Ge2ScGaSe5 (space group P3m1) by LDA (remark: doubtful) => near-Fermi-level density of states (DOS, window half-width ≈ 0.2 eV) 0.104 states/eV per atom
carborundum (space group P-6m2, No. 187) by PBE => near-Fermi-level density of states (DOS, window half-width ≈ 0.2 eV) 0.285 states/eV per atom, average v$_F$ 10.76 10⁵ m/s, energy relative to the P3m1 phase 1304 meV per atom
ordered Sn$_{2.5}$Ge$_{0.5}$C$_2$ (space group Imm2, No. 44) by PBEsol+D3(BJ) (remark: doubtful: the k-mesh, or the interpolation on it, may be too coarse) => near-Fermi-level density of states (DOS, window half-width ≈ 0.2 eV) 0.068 states/eV per atom
theta-Al$_2$Cu (space group I4/mcm, No. 140) by PBE => near-Fermi-level density of states (DOS, window half-width ≈ 0.2 eV) 0.346 states/eV per atom
C15 CaAl$_2$ by PBE => near-Fermi-level density of states (DOS, window half-width ≈ 0.2 eV) 0.458 states/eV per atom, polycrystalline shear modulus in the Voigt-Reuss-Hill approximation 41.71 GPa, isotropic Young's modulus in the Voigt–Reuss–Hill (VRH) scheme 100.2 GPa, c$_{11}$ 111.3 GPa, c$_{12}$ 28.35 GPa, c$_{44}$ 41.87 GPa; vs lab value: Young's modulus 85.5 GPa (nanoindentation), C11 97 GPa
LuVO$_3$ (space group Pm-3m, No. 221), in the PrVO$_3$ lattice by PBEsol => near-Fermi-level density of states (DOS, window half-width ≈ 0.2 eV) 0.566 states/eV per atom
rock-salt tantalum(IV) carbide (space group Fm-3m, No. 225), uniaxial [111] strain of -2% by LDA => near-Fermi-level density of states (DOS, window half-width ≈ 0.2 eV) 0.322 states/eV per atom, average v$_F$ 9.281 10⁵ m/s
TaGe2 (space group P6222) by r2SCAN => near-Fermi-level density of states (DOS, window half-width ≈ 0.2 eV) 0.354 states/eV per atom
NbCu (space group P-6m2, No. 187) by PBE => near-Fermi-level density of states (DOS, window half-width ≈ 0.2 eV) 0.775 states/eV per atom, average v$_F$ 5.113 10⁵ m/s
WVS2Se2, 2D sheet by WC => near-Fermi-level density of states (DOS, window half-width ≈ 0.2 eV) 0.471 states/eV per atom
PbBi$_2$SnO$_6$ (space group P4/mmm, No. 123), under 1.5 GPa by r²SCAN+rVV10 => near-Fermi-level density of states (DOS, window half-width ≈ 0.2 eV) 0.140 states/eV per atom
PdCoGeSi (space group Pmn21) by PBE => near-Fermi-level density of states (DOS, window half-width ≈ 0.2 eV) 0.383 states/eV per atom
Cs$_2$TlMnF$_6$ (space group Fm-3m, No. 225) by PBE => near-Fermi-level density of states (DOS, window half-width ≈ 0.2 eV) 0.381 states/eV per atom, spin polarization P close to the Fermi level 100 %, largest on-site spin moment 3.705 μ_B
PtNiCu$_6$ (space group P4/mmm, No. 123), (001) plane strained biaxially by +4.5% by rSCAN => near-Fermi-level density of states (DOS, window half-width ≈ 0.2 eV) 0.435 states/eV per atom
B2 MnV by r2SCAN => near-Fermi-level density of states (DOS, window half-width ≈ 0.2 eV) 0.264 states/eV per atom, average v$_F$ 5.958 10⁵ m/s
Sn$_2$CSi (space group P-4m2, No. 115) by r2SCAN => near-Fermi-level density of states (DOS, window half-width ≈ 0.2 eV) 0.071 states/eV per atom
YFe5 (space group P6/mmm), -1% biaxial strain in the (0001) plane by PBE => near-Fermi-level density of states (DOS, window half-width ≈ 0.2 eV) 0.819 states/eV per atom, spin polarization P close to the Fermi level 14.29 %, largest on-site spin moment 1.981 μ_B
CrB-type HfAl (space group Cmcm), at 10 GPa by WC => near-Fermi-level density of states (DOS, window half-width ≈ 0.2 eV) 0.535 states/eV per atom, average v$_F$ 4.854 10⁵ m/s
ReMoS$_4$, two-dimensional (2D) nanosheet by PBE => near-Fermi-level density of states (DOS, window half-width ≈ 0.2 eV) 0.495 states/eV per atom
ordered Ge$_{0.5}$Si$_{2.5}$C (space group Pmm2, No. 25), (001) plane strained biaxially by +1% by LDA => near-Fermi-level density of states (DOS, window half-width ≈ 0.2 eV) 0.063 states/eV per atom
AgHfS$_2$ (space group R3m, No. 160) by WC => near-Fermi-level density of states (DOS, window half-width ≈ 0.2 eV) 0.411 states/eV per atom, average v$_F$ 4.888 10⁵ m/s
Si$_7$C (space group P-43m, No. 215) by PBE (remark: doubtful) => near-Fermi-level density of states (DOS, window half-width ≈ 0.2 eV) 0.048 states/eV per atom
NbZr$_2$O$_6$ (space group I4/mmm, No. 139), (110) plane strained biaxially by +1.2% by PBE => near-Fermi-level density of states (DOS, window half-width ≈ 0.2 eV) 0.565 states/eV per atom, energy difference ΔE with respect to the unstrained lattice 4.971 meV per atom, mean in-plane stress (negative in compression) 6.364 GPa
Sn$_3$Bi$_2$ (space group P-3m1, No. 164), in the Pb$_3$Bi$_2$ lattice by PBE (remark: doubtful) => near-Fermi-level density of states (DOS, window half-width ≈ 0.2 eV) 0.449 states/eV per atom
MnFePtNi$_5$ (space group P4/mmm, No. 123) by BLYP => near-Fermi-level density of states (DOS, window half-width ≈ 0.2 eV) 0.743 states/eV per atom, spin polarization P close to the Fermi level -37.59 %, largest on-site spin moment 3.191 μ_B
CuAl (space group Pm-3m, No. 221) by PBE => near-Fermi-level density of states (DOS, window half-width ≈ 0.2 eV) 0.321 states/eV per atom, average v$_F$ 9.020 10⁵ m/s
VSnS$_2$Se$_2$ (space group P3m1, No. 156), (0001) plane strained biaxially by -1.6% by LDA => near-Fermi-level density of states (DOS, window half-width ≈ 0.2 eV) 0.329 states/eV per atom, spin polarization P close to the Fermi level 75.76 %, largest on-site spin moment 1.352 μ_B
NiSe, sheet, +1% biaxial strain in its plane by revPBE => near-Fermi-level density of states (DOS, window half-width ≈ 0.2 eV) 1.228 states/eV per atom, energy difference ΔE with respect to the unstrained lattice 0.530 meV per atom, avg. in-plane σ$_{2D}$ (tension > 0) 0.382 N/m
SnZrBi2Br2, sheet by LDA (VWN) (remark: doubtful) => near-Fermi-level density of states (DOS, window half-width ≈ 0.2 eV) 0.500 states/eV per atom
NbW (space group Pm-3m, No. 221) by PBEsol => near-Fermi-level density of states (DOS, window half-width ≈ 0.2 eV) 0.569 states/eV per atom, average v$_F$ 8.360 10⁵ m/s
VSn$_2$S$_6$ (space group P-3m1, No. 164) by LDA => near-Fermi-level density of states (DOS, window half-width ≈ 0.2 eV) 0.305 states/eV per atom, spin polarization P close to the Fermi level 83.81 %, largest on-site spin moment 1.383 μ_B
ordered W$_{0.25}$Mo$_{0.75}$C (space group Pmm2, No. 25), (001) plane strained biaxially by +0.8% by r2SCAN => near-Fermi-level density of states (DOS, window half-width ≈ 0.2 eV) 0.187 states/eV per atom, energy difference ΔE with respect to the unstrained lattice 3.284 meV per atom, mean in-plane stress (negative in compression) 6.377 GPa